As3Ga6N2Sb [P1, triclinic]; PBEsol; volume: 19.0 Å³ per atom
HSY [P63/mmc, hexagonal]; LDA; volume: 14.1 Å³ per atom
InSbSe3 [Cm]; HSE06+D3(BJ); volume: 24.8 Å³ per atom
SnSe2 [Fd-3m]; MACE-MPA-0 (machine-learned potential); volume: 27.9 Å³ per atom [experiment: SnSe2 (P-3m1): volume 25.64 Å³/atom (diffraction)]
AgHf2 [I4/mmm, tetragonal]; HISS; volume: 20.8 Å³ per atom
Si-III, under biaxial strain of +1% in the (111) plane; LAK; volume: 19.0 Å³ per atom [experiment: unstrained Si (Ia-3): volume 18.26 Å³/atom (diffraction)]
BiLiO2 [C2/c, monoclinic]; r²SCAN; volume: 15.3 Å³ per atom [experiment: BiLiO2 (Ibam): volume 14.51 Å³/atom (diffraction)]
Al4NSb3 [I-42m, tetragonal]; HSE06; volume: 22.7 Å³ per atom
Al2GaIn3N6 [P3m1, trigonal], under biaxial strain of -2.4% in the (0001) plane; r²SCAN; volume: 12.7 Å³ per atom
stannite Cu2GeS4Zn [I-42m, tetragonal]; PBEsol; volume: 18.2 Å³ per atom
Ag4CoNi [P4/mmm, tetragonal]; r²SCAN; volume: 15.2 Å³ per atom
AgTi2 [I4/mmm, tetragonal], ε_[100] = +2%, uniaxial; MACE-MPA-0 (machine-learned potential); volume: 17.3 Å³ per atom
ScGaAlN3 [I4mm], at 2.5 GPa; PBEsol; volume: 9.7 Å³ per atom
GdFe2Si2 [I4/mmm]; TM; volume: 14.6 Å³ per atom
InS3Sb [Cmc21, orthorhombic], ε_[010] = +1.2%, uniaxial; r2SCAN+D3(BJ); volume: 23.9 Å³ per atom
MgHg3ZnTe5 [R3m]; HISS; volume: 33.2 Å³ per atom
NaTe [R3m, rhombohedral]; PET-MAD-S 1.6 (machine-learned potential); volume: 32.2 Å³ per atom
AgCaNi2Zn2 [P-3m1, trigonal]; r2SCAN+rVV10; volume: 16.3 Å³ per atom
BBe2F2FrO3 [R32, rhombohedral], under biaxial strain of -1% in the (0001) plane; r²SCAN; volume: 14.0 Å³ per atom
InY2Zn [P4/mmm, tetragonal]; LAK; volume: 25.7 Å³ per atom
MoNbSiTi [P4mm, tetragonal]; HSE06; volume: 15.5 Å³ per atom
AlInNa2SSe3 [P1, triclinic]; PBEsol; volume: 26.8 Å³ per atom
Ba2TaMnO6 [Fm-3m]; r²SCAN (remark: not the ground state); volume: 13.3 Å³ per atom
AlB2N3 [I-4m2, tetragonal], under biaxial strain of +0.5% in the (001) plane; LDA; volume: 7.2 Å³ per atom
W3SnS6Se2 [P3m1]; GFN1-xTB (tight binding) (remark: doubtful: it relaxed to a cell whose proportions differ from the given one's by over 8%); volume: 17.4 Å³ per atom
Mo3S2Te4 [P3m1, trigonal]; rVV10; volume: 23.6 Å³ per atom
Mg2Pd2Sc [C2/m, monoclinic]; LDA; volume: 16.7 Å³ per atom
Cd2SSe4Zn3 [R3m, rhombohedral]; Stillinger-Weber (force field); volume: 24.1 Å³ per atom
Ga2Al2PSb3 [Fmm2]; HSE06; volume: 26.7 Å³ per atom
NiAlP [F-43m]; PBEsol; volume: 13.3 Å³ per atom
Co2GeSn3 [Pn-3m, cubic]; r²SCAN; volume: 18.2 Å³ per atom
half-Heusler GeIrNb; optB88-vdW; volume: 18.3 Å³ per atom [experiment: GeIrNb (Pnma): volume 15.52 Å³/atom (diffraction)]